DFT results

We ran r2SCAN on KNi2S3 (P-3m1) (remark: without LO-TO splitting) and found that its ω_max(Γ) is 387 cm^-1.

When Ti2Al3 (Fdd2) is calculated with PBEsol with the coupling to phonons, the γ is 7.59 mJ/(mol K²).

When antiperovskite La3InN (Pm-3m) is calculated with phonons alone in PBEsol, at 300 K, the electron λ_mfp(300 K) is 6.3 nm.

When BaB2C6 (Cm) is calculated with r2SCAN, the magnetic moment per atom is 0.00 μB/atom.

When defect chalcopyrite HgIn2Te4 (I-4) is calculated with r2SCAN, the r2SCAN starting-point direct band gap is 0.97 eV. As measured, it has a band gap of 0.86 eV.

When BaHgSi (P6_3/mmc) is calculated with r2SCAN, the E_f is -0.49 eV per atom.

When Li3VS4 (I-42m) is calculated with r2SCAN, the theoretical density is 2.02 g/cm³, the formation energy ΔE_cp relative to the most competing phases is 17 meV atom⁻¹ and the E_coh is 3.90 eV per atom.

We ran r²SCAN+D4 on TiGe2TeF6 (P1) and found that its E_f is -2.41 eV per atom.

When Na4Ti11O24 (C2/m) is calculated with r2SCAN, the theoretical density is 3.54 g/cm³, the formation energy ΔE_cp relative to the most competing phases is 3 meV atom⁻¹ and the E_coh is 6.32 eV per atom.

We ran r2SCAN on Li6MoN4 (P42/nmc) and found that its electron effective mass m* is 2.07 m₀.

We ran r²SCAN+rVV10 on Cs2K2ZnSb2 (R-3m) and found that its E_f is -0.55 eV per atom.

When CsPd5BiS2 (P4/mmm) is calculated with PBEsol, the minimum plasma frequency over all directions is 0.74 eV, the largest plasma energy ħω_p along any direction is 4.44 eV, the rms Fermi velocity is 4.97 10⁵ m/s, the ρλ product is 19.4 10⁻¹⁶ Ω m², the (ρλ)_min (best transport axis) is 13.3 10⁻¹⁶ Ω m² and the ρ × λ (worst-case axis) is 285.0 10⁻¹⁶ Ω m².

When NaMgP (Pnma) is calculated with r2SCAN, the averaged effective mass of the heavier carrier type (electron or hole) is 1.19 m₀.

When Sr2AlSbO6 (R-3) is calculated with r2SCAN, the magnetic moment per atom is 0.00 μB/atom.

We ran r2SCAN on Hf2SnC MAX phase (P6_3/mmc) and found that its theoretical density is 11.69 g/cm³, its E_coh is 6.73 eV per atom and its DOS at E_F is 0.375 per eV per atom. In the lab, it shows a density of 11.8 g/cm³ (theoretical density from lattice parameters).

When TaWTe4 (Pm) is calculated with vdW-DF-cx, the theoretical density is 9.61 g/cm³ and the DOS at E_F is 0.47 per eV per atom.

When BaGa2Br5Cl (P212121) is calculated with HSE06, the calculated lowest direct bandgap is 4.49 eV.

When CaGeF6 (R-3) is calculated with HSE06, the calculated electronic band gap is 8.99 eV.

When HfTa3C4 (R-3m) is calculated with PBEsol, the smallest principal value of the phonon-limited resistivity tensor at 300 K is 20.30 μΩ-cm, the resistivity anisotropy ρ_max/ρ_min is 1.04 and the electrical resistivity of a square nanowire 8 nm wide at 300 K is 33.6 μΩ-cm.

We ran HSE06 on InAlP2S8 (P222) and found that its calculated electronic band gap is 3.54 eV.

We ran optB86b-vdW on Bi2IrSe4Cl (C2/m) and found that its volume is 23.9 Å^3/atom.

We ran a learned potential, Reuss's bound at 300 K, on a structure that the potential relaxed and DFT didn't on Pd3Cd4Ga (I4/mcm) and found that its K_R (300 K, MLIP) is 100.4 GPa.

When MgBe2Cl6 (C2/m) is calculated with r²SCAN+rVV10, the E_f is -1.82 eV per atom.

We ran r2SCAN on AlZrTe (P4/nmm) and found that its magnetic moment per atom is 0.00 μB/atom.

When Sr3Ti4P2O6 (P4/mbm) is calculated with r2SCAN (remark: the magnetic order is undecided), the magnetic moment per atom is 0.06 μB/atom.

We ran r2SCAN on ordered MnSe0.5S0.5 (P4/nmm) and found that its electron effective mass for density of states calculations is 3.09 m₀, its minimum directional electron effective mass is 1.43 m₀, its heaviest principal electron mass is 1.70 m₀, its CB to CB+1 separation ΔE at the CBM k-point is 0.30 eV, its valence-band DOS effective mass is 0.53 m₀ and its hole effective mass in the lightest direction is 0.27 m₀.

We ran r2SCAN on ScZr3Cd4 (Im-3m) and found that its electron velocity at the Fermi level is 3.77 10⁵ m/s.

When SrB2S4 (R-3) is calculated with r2SCAN, the theoretical density is 2.49 g/cm³, the formation energy ΔE_cp relative to the most competing phases is 13 meV atom⁻¹ and the E_coh is 4.80 eV per atom.

When AgP6I (P-1) is calculated with r2SCAN, the averaged effective mass of the heavier carrier type (electron or hole) is 0.64 m₀.

We ran r²SCAN+U on K2NaCrF6 (Fm-3m) and found that its E_f is -3.15 eV per atom.

When Ni2ZrSi (P6_3/mmc) is calculated with r2SCAN, the E_f is -0.76 eV per atom.

When CsSb2Br5Cl2 (Fmm2) is calculated with r²SCAN+rVV10, the E_f is -1.05 eV per atom.